- PbTe in P6₃/mmc, hexagonal, under biaxial strain of +1.2% in the (11-20) plane: r2SCAN meta-GGA calculated energy band gap 0.43 eV [experimental value: unstrained PbTe (phase not stated): band gap 0.29 eV (298 K, direct, at L, optical absorption)]
- Ag₅InF₈ in I-4, tetragonal: SevenNet-0 (machine-learned potential) modulus of rigidity (Hill average) 7.27 GPa, Young's modulus (Voigt–Reuss–Hill average) 20.97 GPa, stiffness matrix element C11 71.10 GPa, stiffness matrix element C12 50.66 GPa, stiffness matrix element C13 55.63 GPa, stiffness matrix element C33 88.55 GPa
- NaZnSeH in R-3m, rhombohedral: vdW-DF3-opt2 directional harmonic mean hole mass ⟨1/m_h*⟩⁻¹ 0.581 mₑ
- In₂ScTi₅Ag₄ in I4/mmm, tetragonal: r2SCAN meta-GGA ΔH_f -0.08 eV/atom
- Ba₂AuIn₃ in Cm, monoclinic, under biaxial strain of +1.5% in the (001) plane: CHGNet 0.3.0 (machine-learned potential) E(ε) − E(0) 1.068 meV atom⁻¹, average in-plane normal stress (+ tensile, − compressive) 0.360 GPa
- Co₂PdSi₂ in P4/mbm, tetragonal: GAM ΔH_f -0.84 eV/atom
- Ba2SrLu4O9 in R3: r2SCAN meta-GGA ΔH_f -3.51 eV/atom
- PdSe2 in Pa-3, at 8 GPa: DFT (PBEsol) speed of sound (longitudinal, polycrystalline) 4.675 km s⁻¹, polycrystalline transverse sound velocity 1.912 km s⁻¹, Debye temperature (elastic) 245.4 K
- NbPtZn in P-6m2, hexagonal: PET-MAD-S 1.6 (machine-learned potential) (remark: without LO-TO splitting) highest optical phonon frequency at Γ 239 cm-1
- BaSbAsO₆ in P312, trigonal, at 4 GPa: DFT-LDA (remark: without LO-TO splitting) highest optical phonon frequency at Γ 709 cm-1
- CsCu₃SSe in P3m1, trigonal: MS0 (remark: doubtful) effective mass of electrons 0.54 mₑ
- CoSb₃ skutterudite, at 1 GPa: DFT-LDA calculated E_g (direct) 0.333 eV [experimental value: CoSb3 (skutterudite, Im-3) at ambient pressure: band gap 0.03 eV (ultraviolet photoemission spectroscopy)]
- Ba3MgO in Pm-3m: DFT (PBEsol) isotropic Poisson ratio (VRH) 0.309, speed of sound (longitudinal, polycrystalline) 3.232 km s⁻¹, polycrystalline transverse sound velocity 1.699 km s⁻¹, Debye temperature (elastic) 176.0 K
- NaGeO₆I in P312, trigonal, under biaxial strain of -1% in the (0001) plane: r2SCAN meta-GGA frequency of the lowest Γ-point optical mode (negative values denote imaginary frequencies) 164.5 cm-1
- Ca₂Al₃Ge in P-6m2, hexagonal: DFT (PBEsol) mean atomic volume 23.4 Å³/atom
- HgZn₄Se₂Te₃ in R3m, rhombohedral, +2.4% strain along the [11-20] axis, no transverse cell relaxation: Stillinger-Weber (force field) E(ε) − E(0) 4.275 meV atom⁻¹, σ_uniaxial (tensile > 0) 2.061 GPa
- monoclinic Cu₂GeS₃ in Cc, monoclinic, under biaxial strain of +0.75% in the (001) plane: HISS calculated energy band gap 2.01 eV [experimental value: unstrained Cu2GeS3 (Cc): band gap 1.65 eV (powder, 295 K, quantum-efficiency edge)]
- Mg₆AgGa₂ in P-62m, hexagonal: r2SCAN meta-GGA ΔH_f -0.15 eV/atom
- Y₂SeO₅ in Aem2, orthorhombic: DFT (PBEsol) (remark: doubtful: it includes the strain energy of another functional's geometry) ΔH_f -2.55 eV/atom
- RbKS₅ in Cm, monoclinic: AFQMC cohesive energy per atom 3.093 eV/atom
- MgSe2 in I4/mcm: r2SCAN meta-GGA D_calc 4.815 g/cm^3, average nearest-neighbor distance ⟨d_NN⟩ 2.560 Å, a 6.027 Å, unit-cell parameter c 6.921 Å, average nearest-neighbor distance at the 8-coordinate Mg site 2.900 Å
- MgZr₂Rh in P4mm, tetragonal, at 1.5 GPa: MS0 mean atomic volume 19.3 Å³/atom
- MgSnS₃ in R-3, rhombohedral: r²SCAN+D3(BJ) ΔH_f -1.03 eV/atom
- Y₂Mn₂Ga in Cmmm, orthorhombic: HSEsol (remark: without LO-TO splitting) highest optical phonon frequency at Γ 328 cm-1